{"compound": "SrMg2Ti2O7", "space_group": "Imm2", "system": "-2% uniaxial strain along [100]", "method": "r²SCAN", "length of lattice vector a [Å]": 3.880, "lattice parameter b [Å]": 16.61, "unit-cell parameter c [Å]": 4.116, "crystal density [g/cm^3]": 4.305, "mean NN distance [Å]": 1.968, "shortest bond length from Mg to its first coordination sphere [Å]": 1.973}
{"compound": "LaH2I", "space_group": "P-3m1", "system": "applied [11-20]–[0001] shear of +3.6%", "method": "LDA", "remark": "without LO-TO splitting", "highest Γ-point phonon frequency [cm-1]": 1071}
{"compound": "CsScCdI6 (cesium scandium cadmium iodide)", "space_group": "P312", "method": "r²SCAN", "remark": "without LO-TO splitting", "highest Γ-point phonon frequency [cm-1]": 215}
{"compound": "RhInSn", "space_group": "Ima2", "method": "HSE06", "computed E_gap [eV]": 0.00}
{"compound": "CdSn2I6 (cadmium tin iodide)", "space_group": "C2/m", "system": "uniaxially strained by +0.5% along [100]", "method": "HSE06", "computed minimum vertical band gap [eV]": 2.572}
{"compound": "ZnCd3S4", "space_group": "P-43m", "method": "PET-OMAD-S (machine-learned potential)", "enthalpy of mixing ΔH_mix from the F-43m end members ZnS and CdS [meV per atom]": 9.179}
{"compound": "ordered Sr0.25Ca0.75RhSn", "space_group": "I4mm", "method": "HSE06", "computed E_gap [eV]": 0.00}
{"compound": "Ca2V2O7", "space_group": "C2/m", "method": "PET-OMAD-S (machine-learned potential)", "volume per atom [Å³/atom]": 14.6}
{"compound": "InAl3N2As2", "space_group": "P3m1", "method": "SCAN", "volume per atom [Å³/atom]": 17.3}
{"compound": "BaAg2Se2 (barium silver selenide)", "space_group": "I4_1/amd", "method": "HSE06", "computed E_gap [eV]": 2.82}
{"compound": "CaMgNi4", "space_group": "F-43m", "method": "HSEsol", "computed E_gap [eV]": 0.00}
{"compound": "GaAlN2", "space_group": "R3m", "system": "+3.6% biaxial strain in the (0001) plane", "method": "PBEsol", "volume per atom [Å³/atom]": 11.6}
{"compound": "SbSBr", "space_group": "C2/m", "method": "PBEsol+D3(BJ)", "volume per atom [Å³/atom]": 24.3, "measured": "SbSBr (Pnma): volume = 26.75 Å³/atom (diffraction)"}
{"compound": "Ge6SSeTe4", "space_group": "P3m1", "system": "biaxial ε_∥ = -2%, (0001) plane", "method": "r2SCAN+rVV10", "lowest zone-center optical phonon frequency (negative if imaginary) [cm-1]": 32.77}
{"compound": "Sb2S3", "space_group": "R-3m", "method": "MACE-MPA-0+D3(BJ) (machine-learned potential)", "volume per atom [Å³/atom]": 23.6, "measured": "Sb2S3 (Pnma): volume = 24.30 Å³/atom (diffraction)"}
{"compound": "monoclinic As2Te3", "system": "biaxial ε_∥ = +1%, (001) plane", "method": "r2SCAN+D4+SOC", "volume per atom [Å³/atom]": 29.9, "measured": "unstrained As2Te3 (C2/m): volume = 28.45 Å³/atom (diffraction)"}